Q: What does PBEsol give for TiRu₂Al [P4/mmm]?
A: The volume is 13.8 Å3/atom.

Task: estimate the LDA result for CsSnIBr2 [P4/mmm].
Answer: volume 39.7 Å3/atom

When NiHf2 (I4/mcm) is measured, the volume is 17.95 Å³/atom (diffraction).
Q: What does vdW-DF-C09 give for NiHf₂ [Fm3̄m]?
A: The volume is 19.2 Å3/atom.

In the lab, ZnTe (F-43m) shows a volume of 28.22 Å³/atom (diffraction).
Q: What does PBEsol give for ZnTe [F-43m]?
A: The volume is 28.0 Å3/atom.

Experiment gives unstrained ScH2 (Fm-3m) a volume of 9.12 Å³/atom (diffraction).
Task: estimate the PBEsol result for fluorite-type ScH₂ [Fm3̄m] ((001) plane strained biaxially by +1%).
Answer: volume 8.9 Å3/atom

Experimentally, unstrained TeO2 (P41212) has a volume of 14.66 Å³/atom (diffraction).
Q: What does PET-OMAD-S (machine-learned potential) give for alpha-TeO₂ [P4₁2₁2] ((100) plane strained biaxially by -1.5%)?
A: The volume is 14.4 Å3/atom.

Q: What does GFN1-xTB (tight binding) give for InGa2N3 [Cm] (Cm order with 50% unlike pairs)?
A: The volume is 14.2 Å3/atom.

Task: estimate the revPBE result for RhAl₂ [P4/mmm].
Answer: volume 17.3 Å3/atom

Task: estimate the PET-OMat-S (machine-learned potential) result for CdMnSe₂ [Cm] ((010) plane strained biaxially by -0.8%).
Answer: volume 27.6 Å3/atom

Q: What does SevenNet-l3i5 (machine-learned potential) give for ScBa₂TaO₆ [Pmm2]?
A: The volume is 14.5 Å3/atom.

In experiments on CdS (P63mc), the volume is 25.12 Å³/atom (diffraction).
Task: estimate the PBE+D3(BJ) result for wurtzite CdS.
Answer: volume 25.0 Å3/atom

Task: estimate the LDA result for ScGe₂SbTe₅ [P3m1] ((0001) plane strained biaxially by +2%).
Answer: volume 28.2 Å3/atom

Q: What does MACE-MPA-0+D3(BJ) (machine-learned potential) give for Ga5AlAs6 [Cm] (+1.5% biaxial strain in the (001) plane)?
A: The volume is 23.3 Å3/atom.

Task: estimate the PBE result for CsLiTa2O6 [Fm-3m].
Answer: volume 13.3 Å3/atom

Q: What does MACE-MPA-0 (machine-learned potential) give for Fe₅Pt₃Ni₄ [Pm]?
A: The volume is 12.8 Å3/atom.

Task: estimate the MACE-MPA-0 (machine-learned potential) result for Fe₂IrPd₅ [I4/mmm] (8 GPa).
Answer: volume 14.1 Å3/atom